Calculated properties

Formula & Space group & System & Theory & Remark & Result & experimental value \\
\hline
tetragonal Pt$_{2}$Si & - & uniaxial strain ε = +1.5% along [100] & GGA-PBE & - & density of electronic states g(E) within roughly 0.2 eV on either side of the Fermi level 0.265 states/eV per atom; mean carrier speed at the Fermi energy 10.07 10⁵ m/s; ΔE vs. the undeformed cell 1.720 meV atom⁻¹; uniaxial stress (tension positive) 2.281 GPa & - \\
iridium tin sulfide Ir$_{3}$Sn$_{2}$S$_{2}$ & R$\bar{3}$m & - & GGA-PBE & - & density of electronic states g(E) within roughly 0.2 eV on either side of the Fermi level 0.383 states/eV per atom & - \\
hafnium titanium germanide HfTiGe$_{2}$ & P4/mmm & - & r²SCAN & - & density of electronic states g(E) within roughly 0.2 eV on either side of the Fermi level 0.236 states/eV per atom; mean carrier speed at the Fermi energy 4.060 10⁵ m/s; Hill-averaged shear modulus G$_{H}$ 47.15 GPa; E$_{VRH}$ 124.8 GPa; C11 179.8 GPa; C12 129.5 GPa & - \\
calcium nitride Ca$_{2}$N & R$\bar{3}$m & biaxially strained by -0.75% in the (0001) plane & GGA-PBEsol & - & density of electronic states g(E) within roughly 0.2 eV on either side of the Fermi level 0.293 states/eV per atom; mean carrier speed at the Fermi energy 4.660 10⁵ m/s; orientationally averaged unscreened plasma frequency 2.716 eV; basal-plane Drude plasma energy ħω_p 3.256 eV; intraband plasma frequency ω$_{p}$ (E ∥ c) 0.969 eV; ⟨ρλ⟩ (orientational average) 31.29 10⁻¹⁶ Ω m² & unstrained Ca2N (R-3m): plasma energy 2.78 eV (Drude-Lorentz fit to reflectivity) \\
3R-CaSi$_{2}$ & R$\bar{3}$m & +2.4% strain along [11$\bar{2}$0], no Poisson relaxation & GGA-PBEsol & - & density of electronic states g(E) within roughly 0.2 eV on either side of the Fermi level 0.248 states/eV per atom; mean carrier speed at the Fermi energy 4.193 10⁵ m/s; orientationally averaged unscreened plasma frequency 2.478 eV; ⟨ρλ⟩ (orientational average) 39.11 10⁻¹⁶ Ω m²; ΔE vs. the undeformed cell 4.830 meV atom⁻¹; uniaxial stress (tension positive) 2.928 GPa & - \\
gamma-SnCu$_{3}$ & Fm$\bar{3}$m & - & r2SCAN+SOC & - & density of electronic states g(E) within roughly 0.2 eV on either side of the Fermi level 0.205 states/eV per atom; mean carrier speed at the Fermi energy 12.73 10⁵ m/s & - \\
WNbCN & P3m1 & - & GGA-PBEsol & - & density of electronic states g(E) within roughly 0.2 eV on either side of the Fermi level 0.248 states/eV per atom; mean carrier speed at the Fermi energy 3.920 10⁵ m/s; orientationally averaged unscreened plasma frequency 3.762 eV; basal-plane Drude plasma energy ħω_p 3.916 eV; intraband plasma frequency ω$_{p}$ (E ∥ c) 3.433 eV; ⟨ρλ⟩ (orientational average) 20.76 10⁻¹⁶ Ω m² & - \\
PtCu$_{3}$ intermetallic & Pm$\bar{3}$m & uniaxial strain ε = +2.4% along [001] & GGA-PBE & - & density of electronic states g(E) within roughly 0.2 eV on either side of the Fermi level 0.443 states/eV per atom; mean carrier speed at the Fermi energy 5.174 10⁵ m/s & - \\
TaW$_{2}$ intermetallic & I4/mmm & - & r²SCAN & - & density of electronic states g(E) within roughly 0.2 eV on either side of the Fermi level 0.381 states/eV per atom; mean carrier speed at the Fermi energy 7.885 10⁵ m/s; Hill-averaged shear modulus G$_{H}$ 124.6 GPa; E$_{VRH}$ 325.0 GPa; C11 474.9 GPa; C12 182.2 GPa & - \\
purple plague (Al$_{2}$Au) & Fm$\bar{3}$m & under an applied pressure of 2.5 GPa & RPBE & - & density of electronic states g(E) within roughly 0.2 eV on either side of the Fermi level 0.300 states/eV per atom; mean carrier speed at the Fermi energy 10.91 10⁵ m/s; orientationally averaged unscreened plasma frequency 7.650 eV; ⟨ρλ⟩ (orientational average) 10.02 10⁻¹⁶ Ω m² & - \\
NiGa$_{2}$ intermetallic & P$\bar{3}$m1 & - & GGA-PBE & - & density of electronic states g(E) within roughly 0.2 eV on either side of the Fermi level 0.469 states/eV per atom & - \\
barium aluminum germanide BaAlGe & I4$_{1}$md & - & r²SCAN & - & density of electronic states g(E) within roughly 0.2 eV on either side of the Fermi level 0.591 states/eV per atom & - \\
B2 CoGa & Pm-3m & - & GGA-PBEsol & - & density of electronic states g(E) within roughly 0.2 eV on either side of the Fermi level 0.596 states/eV per atom; mean carrier speed at the Fermi energy 2.785 10⁵ m/s; Hill-averaged shear modulus G$_{H}$ 74.89 GPa; E$_{VRH}$ 199.9 GPa; C11 248.6 GPa; C12 177.8 GPa & - \\
Zr$_{3}$CN$_{2}$ & P$\bar{3}$m1 & - & r²SCAN & - & density of electronic states g(E) within roughly 0.2 eV on either side of the Fermi level 0.288 states/eV per atom & - \\
PtCoO2 & R-3m & - & GGA-PBE & doubtful & density of electronic states g(E) within roughly 0.2 eV on either side of the Fermi level 0.158 states/eV per atom; mean carrier speed at the Fermi energy 6.498 10⁵ m/s & - \\
AlB2-type ScB$_{2}$ & - & +1.5% [11$\bar{2}$0]/[0001] shear strain & r²SCAN & - & density of electronic states g(E) within roughly 0.2 eV on either side of the Fermi level 0.281 states/eV per atom; mean carrier speed at the Fermi energy 6.305 10⁵ m/s; orientationally averaged unscreened plasma frequency 5.579 eV; ⟨ρλ⟩ (orientational average) 10.60 10⁻¹⁶ Ω m²; ΔE vs. the undeformed cell 1.333 meV atom⁻¹; shear stress component 2.839 GPa & - \\
Ta2PtAl5 & P4/mmm & - & r²SCAN & - & density of electronic states g(E) within roughly 0.2 eV on either side of the Fermi level 0.761 states/eV per atom & - \\
zirconium titanium carbide ZrTiC & R3m & - & LDA (VWN) & - & density of electronic states g(E) within roughly 0.2 eV on either side of the Fermi level 0.559 states/eV per atom; mean carrier speed at the Fermi energy 3.141 10⁵ m/s & - \\
Rh & Fm-3m & - & GGA-PBE & - & density of electronic states g(E) within roughly 0.2 eV on either side of the Fermi level 1.364 states/eV per atom; mean carrier speed at the Fermi energy 5.869 10⁵ m/s; Hill-averaged shear modulus G$_{H}$ 153.4 GPa; E$_{VRH}$ 384.0 GPa; C11 411.8 GPa; C12 180.8 GPa & shear modulus 147 GPa (fcc), Young's modulus 378 GPa, C11 412.6 GPa (single crystal, 300 K), C12 194 GPa (fcc, 300 K) \\
PtCuAl$_{3}$ intermetallic & P3m1 & - & PW91 & - & density of electronic states g(E) within roughly 0.2 eV on either side of the Fermi level 0.206 states/eV per atom & - \\
kotulskite (PdTe) & P63/mmc & +1.5% biaxial strain in the (0001) plane & LDA & - & density of electronic states g(E) within roughly 0.2 eV on either side of the Fermi level 0.509 states/eV per atom; mean carrier speed at the Fermi energy 5.900 10⁵ m/s; ΔE vs. the undeformed cell 5.234 meV atom⁻¹; half-trace of the in-plane stress tensor (compression negative) 2.809 GPa & - \\
rock-salt ZrC & - & - & r²SCAN & - & density of electronic states g(E) within roughly 0.2 eV on either side of the Fermi level 0.134 states/eV per atom; orientationally averaged unscreened plasma frequency 3.212 eV; ⟨ρλ⟩ (orientational average) 32.54 10⁻¹⁶ Ω m² & - \\
RuRh intermetallic & R$\bar{3}$m & - & optB86b-vdW & - & density of electronic states g(E) within roughly 0.2 eV on either side of the Fermi level 1.033 states/eV per atom; mean carrier speed at the Fermi energy 6.088 10⁵ m/s & - \\
Rb2WCl6 & Fm-3m & on the lattice of Cs2WCl6 & LAK & - & density of electronic states g(E) within roughly 0.2 eV on either side of the Fermi level 1.440 states/eV per atom & - \\
yttrium ruthenium phosphide YRu$_{2}$P$_{2}$ & I4/mmm & fixed YRu$_{2}$Ge$_{2}$ cell & WC & - & density of electronic states g(E) within roughly 0.2 eV on either side of the Fermi level 0.410 states/eV per atom & - \\
AlB2-type LuB$_{2}$ & - & - & WC & - & density of electronic states g(E) within roughly 0.2 eV on either side of the Fermi level 0.287 states/eV per atom; mean carrier speed at the Fermi energy 6.940 10⁵ m/s & - \\
niobium zirconium titanium nitride Nb$_{2}$ZrTiN$_{4}$ & P4mm & fixed Hf$_{2}$ZrTiN$_{4}$ cell & WC & - & density of electronic states g(E) within roughly 0.2 eV on either side of the Fermi level 0.452 states/eV per atom & - \\
barium nickel phosphide BaNi$_{2}$P$_{2}$ & I4/mmm & - & GGA-PBEsol & - & density of electronic states g(E) within roughly 0.2 eV on either side of the Fermi level 0.727 states/eV per atom; orientationally averaged unscreened plasma frequency 5.099 eV; basal-plane Drude plasma energy ħω_p 5.627 eV; intraband plasma frequency ω$_{p}$ (E ∥ c) 3.829 eV; ⟨ρλ⟩ (orientational average) 9.733 10⁻¹⁶ Ω m²; ρλ figure of merit for basal-plane transport 7.852 10⁻¹⁶ Ω m² & - \\
WMoC & P3m1 & on the lattice of HfMoC & r²SCAN & - & density of electronic states g(E) within roughly 0.2 eV on either side of the Fermi level 0.596 states/eV per atom; mean carrier speed at the Fermi energy 5.618 10⁵ m/s; orientationally averaged unscreened plasma frequency 6.165 eV; basal-plane Drude plasma energy ħω_p 5.759 eV; intraband plasma frequency ω$_{p}$ (E ∥ c) 6.904 eV; ⟨ρλ⟩ (orientational average) 8.184 10⁻¹⁶ Ω m² & - \\
YSi2 & R-3m & - & GGA-PBE & - & density of electronic states g(E) within roughly 0.2 eV on either side of the Fermi level 0.438 states/eV per atom; mean carrier speed at the Fermi energy 5.484 10⁵ m/s & - \\
CrB-type NiB & - & biaxially strained by -3.6% in the (100) plane & LDA & - & density of electronic states g(E) within roughly 0.2 eV on either side of the Fermi level 0.300 states/eV per atom; mean carrier speed at the Fermi energy 4.249 10⁵ m/s; ΔE vs. the undeformed cell 30.42 meV atom⁻¹; half-trace of the in-plane stress tensor (compression negative) -18.89 GPa & - \\
hcp Sc & - & under an applied pressure of 1.5 GPa & GGA-PBE & - & density of electronic states g(E) within roughly 0.2 eV on either side of the Fermi level 1.960 states/eV per atom; mean carrier speed at the Fermi energy 2.333 10⁵ m/s; orientationally averaged unscreened plasma frequency 3.875 eV; basal-plane Drude plasma energy ħω_p 3.162 eV; intraband plasma frequency ω$_{p}$ (E ∥ c) 5.005 eV; ⟨ρλ⟩ (orientational average) 8.832 10⁻¹⁶ Ω m² & - \\